Calculations on monoclinic Li2CdSiS3Te (space group Cm, no. 8) with MS1 yield a formation energy from the elements of -0.9 eV atom⁻¹.
With HSE06, we obtain for CoSb2-type iridium pernitride (+2.4% (010) biaxial strain) a longest N bond length in the first coordination shell of 1.424 Å and an ε_⊥ (normal to the (010) plane) of -0.635 %.
Calculations on cubic TiRuAl2 (space group F-43m, no. 216) with TASK yield a m_e* of 0.48 m0.
Calculations on hexagonal HfZrSi (space group P6_3/mmc, no. 194) with PBEsol yield a (ρλ)_ab of 45.01 10⁻¹⁶ Ω m², a ρλ product along [001] of 15.49 10⁻¹⁶ Ω m², a Poisson's ratio ν_H in the Hill approximation of 0.275, a longitudinal sound velocity v_l (polycrystalline) of 5.088 km s⁻¹, a polycrystalline shear wave velocity of 2.836 km s⁻¹ and a Θ_D (elastic) of 358.1 K.
Calculations on Ti2Se (space group P63/mmc) with PBEsol yield a volume per atom of 17 Å³/atom. When Ti2Se (Pnnm) is measured, the volume is 16.46 Å³/atom (diffraction).
With r²SCAN, we obtain for AlNbO4 (space group P2/c) (-2% biaxial strain in the (100) plane) (remark: without LO-TO splitting) an ω_max(Γ) of 851 cm^-1.
Calculations on triclinic Cu2TeI5Br (space group P1, no. 1) with r²SCAN+rVV10 yield a theoretical E_gap of 1.2 eV.
With HSE06, we obtain for B5N2Sb2As (space group Cm) a formation energy from the elements of 0.4 eV atom⁻¹.
With HSE06, we obtain for trigonal zinc(II) oxide (space group P3m1, no. 156) a theoretical minimum vertical band gap of 2.393 eV. Experiment gives ZnO (hexagonal, P63mc) a band gap of 3.3 eV.
With HSE06, we obtain for orthorhombic CaLaGa4 (space group Imm2, no. 44) a B_0 of 59 GPa.
Calculations on orthorhombic YSc4GaN6 (space group Pmmm, no. 47) with LAK (remark: doubtful) yield a m_e* of 0.34 m0.
With rMS-RPBEl, we obtain for tetragonal PbGeTe4 (space group I422, no. 97) a volume per atom of 31 Å³/atom.
With PBEsol, we obtain for trigonal InGaAlN3 (space group P3m1, no. 156) a formation energy from the elements of -0.6 eV atom⁻¹.
With PET-OMAD-S (machine-learned potential), we obtain for orthorhombic WV2TaC4 (space group Pmm2, no. 25) a B_0 of 302 GPa.
Calculations on rhombohedral In4GaP2Sb3 (space group R3m, no. 160) (-1% (0001) biaxial strain) with TM yield an E_strained − E_unstrained of 1.948 meV atom⁻¹ and an average in-plane stress (tensile positive) of -1.050 GPa.
With PBEsol, we obtain for epsilon-bismuth(III) oxide (under biaxial strain of +3% in the (100) plane, other dimensions fixed) an E_strained − E_unstrained of 9.995 meV atom⁻¹ and an average in-plane stress (tensile positive) of 2.826 GPa.
With r²SCAN+D3(BJ), we obtain for monoclinic Lu3ScC2F4 (space group Cm, no. 8) a theoretical E_gap of 1.3 eV.
With r²SCAN, we obtain for triclinic Na2LiH3I2ClBr3 (space group P1, no. 1) a theoretical E_gap of 4.6 eV.
Calculations on orthorhombic NbTa2Mo3 (space group Amm2, no. 38) (constrained to the NbW2Mo3 lattice) with HSE06 yield an average DOS within approximately ±0.2 eV of the Fermi level of 0.538 states/eV per atom.
With TM, we obtain for hexagonal Mn5Fe (space group P-62m, no. 189) a volume per atom of 10 Å³/atom.
Calculations on In5P4Sb (space group I-4) with HISS yield a theoretical E_gap of 1.6 eV.
With r²SCAN, we obtain for cubic Rb3SeO4F (space group P-43m, no. 215) (remark: without LO-TO splitting) an ω_max(Γ) of 857 cm^-1.
Calculations on zinc-blende magnesium sulphide with r²SCAN yield a volume per atom of 23 Å³/atom. When MgS (Fm-3m) is measured, the volume is 17.61 Å³/atom (diffraction).
With r²SCAN+rVV10, we obtain for monoclinic PtPdSe4 (space group P2_1/c, no. 14) (+4.5% (001) biaxial strain) a volume per atom of 22 Å³/atom.
With HSE06, we obtain for tetragonal Ga3BN2P2 (space group P-4m2, no. 115) (constrained to the Al3BN2P2 lattice) (remark: without LO-TO splitting) an ω_max(Γ) of 767 cm^-1.
Calculations on MgScNO (space group P4/mmm) (-1.2% uniaxial strain along [001]) with PET-MAD-S 1.6 (machine-learned potential) yield an E_strained − E_unstrained of 1.560 meV atom⁻¹ and a longitudinal stress in uniaxial tension (+) or compression (−) of -3.943 GPa.
Calculations on scheelite zirconium germanate (+1.5% (001) biaxial strain) with PBEsol yield a frequency of the lowest Γ-point optical mode (negative values denote imaginary frequencies) of 160.3 cm^-1, an average electronic part of the relative permittivity of 5.032, a directionally averaged long-wavelength refractive index of 2.243 and a birefringence (n_e − n_o) of -0.073.
With r²SCAN, we obtain for tetragonal LaAg2Al2 (space group I4/mmm, no. 139) (+3% [110] uniaxial strain) an average DOS within approximately ±0.2 eV of the Fermi level of 0.531 states/eV per atom, an E_strained − E_unstrained of 3.760 meV atom⁻¹ and a longitudinal stress in uniaxial tension (+) or compression (−) of 1.842 GPa.
Calculations on Cd5Hg3S8 (space group P3m1) with HSE06 yield a theoretical E_gap of 1.2 eV.
Calculations on orthorhombic Cs2Y2MgCdSe6 (space group Amm2, no. 38) with HSE06 yield a theoretical E_gap of 3.3 eV.
With r²SCAN, we obtain for LaRhGa (space group C2/m) (on the lattice of LaCuGa) a mean nearest-neighbour distance of 2.707 Å and a Rh-site bond length averaged over the 10 nearest neighbours of 3.014 Å.
With PBEsol, we obtain for rhombohedral TlTaF6 (space group R-3m, no. 166) a formation energy from the elements of -2.9 eV atom⁻¹.